With rVV10, we obtain for Sn4Ge4Te9S3 (space group P1) (-1.5% uniaxial strain along [100]) an average volume per atom of 32.2 Å³ per atom.
With GFN1-xTB (tight binding), we obtain for Al1 Ga1 P2 (space group R3m, #160) ((0001) in-plane biaxial strain of -4.5%) an average volume per atom of 21.5 Å³ per atom.
With TASK, we obtain for Al1 Cr4 Cu1 S8 (space group F-43m, #216) a magnetic moment per atom of 0.86 μ_B/atom.
With PBE+D3(BJ), we obtain for cuprite red copper oxide a modulus of rigidity (Hill average) of 4.89 GPa, a Young's modulus (Voigt–Reuss–Hill average) of 14.46 GPa, an elastic constant C11 of 124.1 GPa, an elastic constant C12 of 111.7 GPa and an elastic constant C44 of 4.17 GPa. Measurements on it find a shear modulus of 10.3 GPa (single crystal, ultrasonic), a Young's modulus of 30.12 GPa (cuprite, 293 K), a C11 of 126.1 GPa (cuprite, 293 K), a C12 of 108.6 GPa (cuprite, 293 K) and a C44 of 13.6 GPa (cuprite, 293 K).
Calculations on BaCa2Bi2 (space group P-3m1) with PET-OMat-S (machine-learned potential) yield a modulus of rigidity (Hill average) of 14.55 GPa, a Young's modulus (Voigt–Reuss–Hill average) of 36.70 GPa, an elastic constant C11 of 45.93 GPa, an elastic constant C12 of 20.12 GPa, an elastic constant C13 of 17.25 GPa and an elastic constant C33 of 33.46 GPa.
With GGA-PBEsol, we obtain for cubic BaTiO3 (space group Pm-3m) (started as Pm-3m) a formation energy from the elements of -3.22 eV/atom. In experiments on BaTiO3 (P4mm), the formation enthalpy is -1660 kJ/mol (298 K, Barin's thermochemical tables).
With GGA-PBEsol, we obtain for wurtzite magnesium monosulfide (space group P63mc, #186) a ρ of 2.077 g/cc, a nearest-neighbor distance averaged over all atoms of 2.445 Å, a lattice parameter a of 4.027 Å, a c-axis length of 6.417 Å and a mean distance d_avg of the 4 nearest atoms from the S site of 2.447 Å. As measured, MgS (cubic, Fm-3m) has a density of 2.68 g/cm³ (theoretical density).
Calculations on Mn8 Sn4 Tb3 (space group P63mc, #186) with GGA-PBE yield a lattice parameter a of 9.092 Å and a c-axis length of 7.728 Å.
With GGA-PBE, we obtain for Al1 Ga3 O6 (space group Cm, #8) a computed lowest direct band-gap energy E_dir of 2.933 eV. In the lab, Al0.5Ga1.5O3 (alloy, monoclinic beta, C2/m) shows a band gap of 5.15 eV (film, XPS energy loss onset).
With r²SCAN, we obtain for Al3 As1 Sb2 (space group I-4m2, #119) a lattice parameter a of 4.257 Å, a c-axis length of 18.02 Å, a ρ of 4.062 g/cc and a nearest-neighbor distance averaged over all atoms of 2.584 Å.
Calculations on Ca1 Pb2 (space group P63/mmc, #194) ((0001) in-plane biaxial strain of -2%) with r²SCAN yield an average volume per atom of 31.5 Å³ per atom.
With DFT-LDA, we obtain for B2 CoFe (space group Pm-3m) an average volume per atom of 10.6 Å³ per atom. As measured, it has a volume of 11.66 Å³/atom (diffraction).
With GGA-PBEsol, we obtain for Li1 Sc1 Te4 (space group P21/c, #14) (shear strain of +2.25% between the [010] and [001] directions) a strain energy of 0.553 meV atom⁻¹ and a shear stress τ of 0.304 GPa.
Calculations on vanadous chloride (space group C2/m, #12) ((001) in-plane biaxial strain of +0.75%) with optB88-vdW yield a magnetic moment per atom of 0.00 μ_B/atom.
With MACE-MPA-0 (machine-learned potential), we obtain for L21 ZrCo2Sn a v_L (polycrystal) of 5.184 km/s, an aggregate shear-wave velocity V_S of 2.669 km/s and a Debye temperature from elastic wave velocities of 358.0 K.
Calculations on B1 hafnium(III) nitride ((001) in-plane biaxial strain of -3%) with GGA-PBE yield a density of electronic states g(E) within roughly 0.2 eV on either side of the Fermi level of 0.296 states/eV per atom, an average Fermi velocity of 10.85 10⁵ m/s, a strain energy of 50.38 meV atom⁻¹ and a mean in-plane stress (negative in compression) of -24.20 GPa.
Calculations on AuGe2 (space group Fm-3m) with PET-MAD-S 1.6 (machine-learned potential) yield an average volume per atom of 20.5 Å³ per atom.
With r²SCAN, we obtain for O2 Sc2 Se1 (space group I4/mmm, #139) (under an applied pressure of 6 GPa) a computed lowest direct band-gap energy E_dir of 2.582 eV.
Calculations on LiIn (space group R-3m) with optB88-vdW yield an average volume per atom of 22.1 Å³ per atom. In experiments on LiIn (Fd-3m), the volume is 19.53 Å³/atom (diffraction).
With GGA-PBE, we obtain for B3 Ga2 N6 Sb1 (space group P3m1, #156) a density of electronic states g(E) within roughly 0.4 eV on either side of the Fermi level of 0.140 states/eV per atom.
With SevenNet-0 (machine-learned potential), we obtain for Hf2 O6 Pb1 Sr1 (space group P4mm, #99) an average volume per atom of 14.4 Å³ per atom.
With GGA-PBEsol, we obtain for Al3 As2 P1 (space group Cc, #9) a hole effective mass m_h* harmonically averaged over directions of 0.272 mₑ and a ΔE relative to the Imm2 configuration of -0.443 meV atom⁻¹.
Calculations on Al2 In1 N4 Sc1 (space group P3m1, #156) ((11-20) in-plane biaxial strain of -0.75%) with GGA-PBE yield a static dielectric constant of 11.1.
Calculations on Mo2 Se1 Te3 (space group P3m1, #156) (-3% uniaxial deformation along [0001]) with LDA (VWN) yield a computed lowest direct band-gap energy E_dir of 0.812 eV.